[HSE06@PBE] Ga6P5As (space group P3m1, trigonal), +2% biaxial (0001) strain at constant perpendicular cell length: calculated bandgap energy = 1.39 eV
[GLLB-SC] zinc-blende BP: calculated bandgap energy = 1.82 eV [lab value: band gap 2.0 eV (300 K)]
[HSE06 hybrid DFT] PbAl2TiO6 (space group I-42m, tetragonal), P = 10 GPa: calculated bandgap energy = 1.60 eV
[GGA-PBE] GeSiN2O (space group Cm, monoclinic): calculated bandgap energy = 3.47 eV
[HSEsol] LaAgTa2O7 (space group I-4m2): calculated bandgap energy = 2.65 eV
[PBE0] In4PbTe3 (space group I4/mcm, tetragonal) (remark: doubtful: the k-points may have missed a band edge, or a crossing of bands): calculated bandgap energy = 0.63 eV
[GGA-PBEsol] PbHfO2S (space group Pmm2), at 12 GPa: calculated bandgap energy = 1.17 eV
[PBE0] CuSbOSe (space group R3m, rhombohedral), P = 8 GPa: calculated bandgap energy = 1.57 eV